Calculated properties

Within PBEsol, a (010)-oriented surface of GeSc2Se2Te2 (Imm2, orthorhombic) (t_film = 5.7 Å) is found to have a calculated direct band gap of 0.980 eV.
Within PBE, a neutral V_{N} center (site 4 of 4) in Zn2SnGeN4 (Pc, monoclinic) (32 atoms/cell) (remark: doubtful: the moment doesn't fit the electron count, so bands are partly filled on this k-mesh) is found to have a cell spin magnetic moment of 0.629 Bohr magnetons and a largest single-site spin moment (m_max) of 0.052 Bohr magnetons.
Within PBEsol, a neutral V_{Zn} center in Ca2ZnN2 (I4/mmm, tetragonal) (relative to the pure elements, supercell of 25 atoms) is found to have a defect formation enthalpy ΔHf of 3.67 eV.
A (010)-oriented surface of CoFe (P21/m, monoclinic) (t_film = 12.0 Å) was studied in PET-OMat-S (machine-learned potential), where its E_surf equals 2.34 J m-2.
Within r2SCAN, Lu3Pt3In2Sn (Amm2, orthorhombic) is found to have an enthalpy of formation of -1.12 eV atom⁻¹.
Measurements on Ni (Fm-3m) find a longitudinal speed of sound of 5.63 km/s (293 K, isotropic solid), a transverse speed of sound of 3 km/s (polycrystal, 295 K) and a Debye temperature of 375 K (fcc). fcc Ni was studied in SevenNet-l3i5 (machine-learned potential), where its vL (polycrystal) equals 6.065 km s⁻¹, its shear sound speed (polycrystalline) equals 3.090 km s⁻¹ and its Debye temperature from elastic wave velocities equals 465.9 K.
PdNiSi2 (Pmn21, orthorhombic) was studied in MACE-MPA-0 (machine-learned potential) (remark: without LO-TO splitting), where its ω_max(Γ) equals 380 1/cm.
Within r2SCAN+D3(BJ)-ATM, Li2TaNbO6 (R-3) is found to have an enthalpy of formation of -2.87 eV atom⁻¹.
Within r2SCAN, hexagonal Laves phase LuOs2 is found to have a N(E) within ~0.4 eV of EF of 0.852 states/eV per atom.
WTiV2O8 (Pm, monoclinic) was studied in PET-OMat-S (machine-learned potential), where its G_VRH equals 73.21 GPa and its VRH Young's modulus equals 195.0 GPa.
Within PBE+D3(BJ), Ga4AsP3 (P-43m) is found to have a cell volume per atom of 21.2 Å³/atom.
Within PBE+D3(BJ), the (11-20) surface of Al4AsSb3 (R3m) (10.7 Å film) is found to have a calculated direct band gap of 0.990 eV.
CrWN2 (P-3m1, trigonal) was studied in PBE, where its N(E) within ~0.4 eV of EF equals 0.674 states/eV per atom.
Within LAK, a sheet of AlIn4GaSe6 is found to have a calculated electronic band gap of 2.38 eV.
Within LDA, the (11-20) surface of Zn2SSe (R3m) (7.8 Å film) is found to have an E_vac − E_CBM of 3.79 eV.
A neutral Sb vacancy in Al2AsSb (P-4m2) (32-atom cell, from the pure elements) was studied in PBE (remark: doubtful: it includes the strain energy of another functional's geometry), where its defect formation enthalpy ΔHf equals 2.42 eV.
A neutral O vacancy in wurtzite MgO (P63mc) (36-atom cell, Mg-rich) was studied in PET-OMat-S (machine-learned potential), where its defect formation enthalpy ΔHf equals 0.93 eV.
Sr6MgCdIr2O12 (R32, rhombohedral) was studied in LDA, where its total magnetic moment per atom equals 0.08 μB per atom.
Within WC, a (11-20)-oriented surface of AlB2-type ZrB2 (t_film = 9.4 Å) (remark: doubtful: it includes the strain energy of another functional's geometry) is found to have an E_surf of 3.76 J m-2.
A neutral V_{W} center in scheelite SrWO4 (24 atoms/cell) was studied in HSE06, where its calculated largest gap near EF equals 2.480 eV, its calculated occupied-unoccupied gap equals 2.480 eV, its cell spin magnetic moment equals 2 Bohr magnetons and its largest single-site spin moment (m_max) equals 0.485 Bohr magnetons.
Cs4SnPb3Br12 (Im-3m, cubic) was studied in PET-OMat-S+D3(BJ) (machine-learned potential), where its G_VRH equals 8.48 GPa, its VRH Young's modulus equals 22.40 GPa, its frequency of the highest optical mode at Γ in the computed cell equals 166.5 1/cm, its ν_VRH equals 0.321, its vL (polycrystal) equals 2.673 km s⁻¹ and its shear sound speed (polycrystalline) equals 1.372 km s⁻¹.
W2CuAl5 (P4/mmm, tetragonal) was studied in PBEsol, where its unit-cell edge length a equals 3.754 Å and its c lattice constant equals 8.187 Å.
Within PBE+D3(BJ), 6R-TaS2 (R3m) is found to have a calculated electronic band gap of 0.00 eV.
A sheet of Ga2SeS (P-3m1, trigonal) (layer count 2) was studied in vdW-DF-C09, where its E_vac − E_CBM equals 3.90 eV.